B5N2P2As (space group R3m) by HSE06 => average volume per atom 10 Å^3/atom
MoAgPt (space group I4mm) by r2SCAN => mass per unit volume 13.93 g cm⁻³, mean NN distance 2.725 Å, unit-cell edge length a 2.774 Å, c lattice constant 12.36 Å, mean Ag-site bond distance (CN = 12) 2.871 Å
InAl6Sb3As4 (space group No. 12), 4 GPa by PBEsol => lowest ω_opt(Γ) (< 0 if imaginary) 47.08 1/cm
intermetallic TiAu4 (space group No. 87) by MACE-MPA-0 (machine-learned potential) => average volume per atom 17 Å^3/atom
MgZr3Ir2NiAl2 (space group Amm2) by BEEF-vdW => computed VBM–CBM gap 0.0 eV
In6NP5 (space group No. 156) by r2SCAN => enthalpy of formation -0.2 eV atom⁻¹
CdNb2O6 (space group C2/m) by RS-DDH => computed VBM–CBM gap 5.5 eV
Mg2CdZnSe2S2 (space group No. 5) by HSE06 => computed VBM–CBM gap 3.0 eV
hexagonal BaBr2 (space group No. 189), uniaxial strain ε = -3% along [1-100] by PET-OMat-S+D3(BJ) (machine-learned potential) => average volume per atom 34 Å^3/atom; vs expt.: unstrained BaBr2 (Pnma): volume 33.90 Å³/atom (diffraction)
Sc2AsTe (space group No. 194) by r2SCAN => average volume per atom 23 Å^3/atom
barium bismuth aluminum oxide (BaBi2Al2O7) (space group No. 155), -0.75% (0001) biaxial strain by LDA => computed VBM–CBM gap 3.4 eV
intermetallic ScZnIn (space group No. 216) by PBEsol => DOS within ~0.2 eV of EF 0.242 states/eV per atom, Fermi-surface average of vF 3.873 10⁵ m/s, Voigt–Reuss–Hill shear modulus 45.51 GPa, E_VRH 113.6 GPa, elastic tensor component C11 132.9 GPa, elastic tensor component C12 46.07 GPa